Simulation summary

Calculations on trigonal LaAlY2O6 in P3m1 with HSE06@PBE yield a calculated energy gap of 4.5 eV.
Calculations on hexagonal Li8GeO6 in P63cm (+1% uniaxial strain along [1-100], other dimensions held) with HSE06@PBE yield a calculated energy gap of 5.4 eV.
With PET-OMat-S (machine-learned potential), we obtain for monoclinic In3Ga4AlAs8 in Pm (+1% biaxial strain in the (001) plane) an E(ε) − E(0) of 1.721 meV/atom and a mean in-plane stress (negative in compression) of 1.082 GPa.
With DFT-HSE06, we obtain for Au2Ga2Se3Te in P3m1 a calculated energy gap of 0.0 eV.
With PET-OMAD-S (machine-learned potential), we obtain for orthorhombic ZrGeO4 in Pmn21 (+3% biaxial strain in the (100) plane, other dimensions held) an E(ε) − E(0) of 25.50 meV/atom and a mean in-plane stress (negative in compression) of 11.33 GPa.
With DFT-r2SCAN, we obtain for orthorhombic YSc2In2N5 in Imm2 (-2% biaxial strain in the (001) plane) a hole eff. mass (directional harmonic avg.) of 0.432 m0, an E(ε) − E(0) of 13.22 meV/atom and a mean in-plane stress (negative in compression) of -8.637 GPa.
Calculations on hexagonal Mg7Li in P-6m2 (-1.5% biaxial strain in the (0001) plane, other dimensions held) with PBE+D4 yield a mean density of states in a window of roughly ±0.2 eV centred on E_F of 0.385 states/eV per atom, an E(ε) − E(0) of 2.918 meV/atom and a mean in-plane stress (negative in compression) of -1.427 GPa.
Calculations on trigonal La3YO6 in P3m1 (-2% uniaxial strain along [1-100]) with DFT-PBE (remark: doubtful) yield a hole eff. mass (directional harmonic avg.) of 2.131 m0.
With DFT (LDA), we obtain for HfCoNiSi2 in Cmme (remark: doubtful: it includes the strain energy of another functional's geometry) a ΔH_f of -0.8 eV atom⁻¹.
With rVV10, we obtain for trigonal WMoSTe3 in P3m1 (+1.2% uniaxial strain along [1-100]) an E(ε) − E(0) of 1.343 meV/atom and a uniaxial stress σ (positive in tension) of 1.475 GPa.
With DFT (LDA), we obtain for a sheet of SnGeSeTe (+1.6% uniaxial strain in its plane, at right angles to a shortest lattice vector) (remark: doubtful) an electron affinity of 3.6 eV.
Calculations on hexagonal Y3Ni13B2 in P6/mmm (+1.5% biaxial strain in the (0001) plane) with DFT-PBE yield a net magnetic moment μ of 0.1 μB per atom. Experiment gives unstrained Y3Ni13B2 (phase not stated) a saturation moment per atom of 0.0139 μB (5 K, in 5 T, weak ferromagnetism).
With DFT-PBEsol, we obtain for tetragonal Na3In2F5 in I4/mmm (on the lattice of Na3Li2F5) a calculated energy gap of 0.7 eV.
Calculations on hexagonal Ga3NO3 in P63/m (-2.4% biaxial strain in the (10-10) plane) with GFN1-xTB (tight binding) yield a volume of 14 Å³ per atom.
With DFT-PBEsol, we obtain for layered hexagonal AlN (started as P63/mmc) (remark: doubtful) a minimum optical phonon frequency ω_min at the Γ point (imaginary modes negative) of 271.0 cm^-1.
Calculations on tetragonal Cd5STe4 in I4/mmm with DFT-PBE yield a volume of 28 Å³ per atom.
Calculations on In2GaAl3Sb6 in Cm with DFT-PBE yield a volume of 32 Å³ per atom.
With DFT (LDA), we obtain for trigonal MoVS2Se2 in P3m1 a maximum spin magnetic moment on a single atom of 0.001 μB.
Calculations on rock-salt VC in Fm-3m (at 5 GPa) with DFT-PBEsol yield an a-axis lattice constant of 4.096 Å, a mass density of 6.086 g/cc, a nearest-neighbor distance averaged over all atoms of 2.048 Å, a minimum distance from C to its nearest neighbors of 2.048 Å, a longest C–neighbour distance in the first coordination sphere of 2.048 Å and a volume change of -1.466 %. In experiments on VC (Fm-3m) at ambient pressure, a = 4.16 Å. In experiments on VC (fcc, Fm-3m) at ambient pressure, the density is 5.83 g/cm³ (from lattice parameter).
Calculations on trigonal LiFeS2 in P-3m1 with DFT-PBE yield a mean density of states in a window of roughly ±0.2 eV centred on E_F of 0.920 states/eV per atom, a mean magnitude of the group velocity on the Fermi surface of 1.110 10⁵ m/s, a spin polarization P close to the Fermi level of -99.35 % and a maximum spin magnetic moment on a single atom of 0.943 μB.
With DFT-PBE, we obtain for rhombohedral Pb2SSe in R-3m a mass density of 7.677 g/cc, a nearest-neighbor distance averaged over all atoms of 3.032 Å, an a-axis lattice constant of 4.315 Å, a c of 21.14 Å and a smallest separation between any lead atom and another atom of 3.013 Å.
Calculations on monoclinic CdSnO3 in C2/m (-2.4% biaxial strain in the (001) plane) with DFT-PBEsol yield an a-axis lattice constant of 13.61 Å, a lattice parameter b of 3.211 Å, a c of 6.500 Å, a mass density of 6.732 g/cc, a nearest-neighbor distance averaged over all atoms of 2.050 Å and a minimum distance from O to its nearest neighbors of 1.959 Å. Measurements on unstrained CdSnO3 (perovskite type, Pnma) find a density of 7.615 g/cm³ (X-ray cell volume).
With PET-OMat-S (machine-learned potential), we obtain for monoclinic Li2Pd2PtSN8 in C2/m a volume of 11 Å³ per atom.
With DFT-PBEsol, we obtain for tetragonal YTaO4 in P-4m2 (at 16 GPa) a volume of 10 Å³ per atom. Experiment gives YTaO4 (P2/c) at ambient pressure a volume of 12.25 Å³/atom (diffraction).